DFT results

HSEsol+SOC gives cubic Nb$_{3}$In (#223) (external pressure of 6 GPa) an electronic DOS in a window of about ±0.2 eV centered on the Fermi energy of 1.171 states/eV per atom.

hybrid DFT (HSE06) gives infinite-layer SrCuO2 (P4/mmm) (+1.6% biaxial strain in the (001) plane) an electronic DOS in a window of about ±0.2 eV centered on the Fermi energy of 0.145 states/eV per atom, an E(ε) − E(0) of 7.332 meV per atom and a mean in-plane stress (negative in compression) of 5.401 GPa.

In the lab, unstrained TaS2 (3-layer polytype, R3m) shows a = 3.32, c = 17.94 Å (powder X-ray diffraction). In the lab, unstrained TaS2 (phase not stated) shows a density of 6.86 g/cm³. r2SCAN+D3(BJ) predicts that 3R-tantalum disulfide (-3% [0001] uniaxial strain) has a cell parameter a of 3.323 Å, a c-axis length of 17.76 Å, a mass density of 7.189 g cm⁻³, a nearest-neighbor distance averaged over all atoms of 2.463 Å, a shortest Ta nearest-neighbour distance of 2.462 Å and a longest Ta bond length in the first coordination shell of 2.465 Å.

DFT (PBEsol) gives tetragonal NbAgGa$_{2}$ (#123) (remark: doubtful) a mean Fermi speed of 5.660 10⁵ m/s.

hybrid DFT (HSE06) predicts that wolframite-type InVO4 (P2/c) (at 3 GPa) has a calculated band-gap energy of 3.07 eV.

MACE-MPA-0 (machine-learned potential) gives orthorhombic WRu$_{2}$Ir (#40) a lowest optical-branch frequency at the BZ center (negative for an imaginary mode) of 102.0 cm-1.

MACE-MPA-0 (machine-learned potential) gives trigonal PbGe (#156) (fixed SnGe cell) (remark: without LO-TO splitting) a maximum zone-center phonon frequency (no LO-TO splitting) of 254 cm-1.

DFT (LDA) predicts that orthorhombic ZrRhPdCu (#47) (remark: doubtful: it includes the strain energy of another functional's geometry) has a ΔE$_{f}$ of -0.66 eV atom⁻¹.

r2SCAN+rVV10 predicts that monoclinic SnGe$_{3}$O$_{8}$ (#10) has a cell volume per atom of 9.9 A^3/atom.

rMS-RPBEl predicts that trigonal Co$_{2}$Sn$_{2}$Ge (#164) (fixed Co$_{2}$Al$_{2}$Ge cell) has an electronic DOS in a window of about ±0.2 eV centered on the Fermi energy of 0.333 states/eV per atom.

DFT (r2SCAN) predicts that rhombohedral Pb$_{3}$Ge$_{5}$ (#160) (fixed Sn$_{3}$Ge$_{5}$ cell) has a nearest-neighbor distance averaged over all atoms of 2.542 Å and an average nearest-neighbor distance at the 4-coordinate Pb site of 2.785 Å.

DFT (r2SCAN) predicts that cubic MnPd$_{2}$Pb (#225) (+1.2% equibiaxial strain in (001)) has a magnetization M of 1.12 μB per atom.

vdW-DF2 gives RhKCs₂H₆ (Fm3̄m, cubic) a polycrystalline shear modulus in the Voigt-Reuss-Hill approximation of 14.12 GPa, a modulus of elasticity (Hill average) of 35.79 GPa, a C11 of 39.71 GPa, a C12 of 18.51 GPa and a C44 of 17.12 GPa.

DFT (r2SCAN) predicts that Na4Cl3Br (Pm-3m) has a calculated band-gap energy of 5.66 eV.

DFT (PBEsol) gives monoclinic Sn$_{2}$STe (#8) a mass density of 6.073 g cm⁻³, a nearest-neighbor distance averaged over all atoms of 2.912 Å, a cell parameter a of 7.390 Å, a unit cell dimension b of 4.264 Å, a c-axis length of 7.317 Å and a β angle of the conventional unit cell of 109.7 deg.

DFT (PBEsol) predicts that wurtzite zinc selenide (#186) (-4.5% equibiaxial strain in (10-10)) has an E(ε) − E(0) of 34.66 meV per atom and a mean in-plane stress (negative in compression) of -5.467 GPa.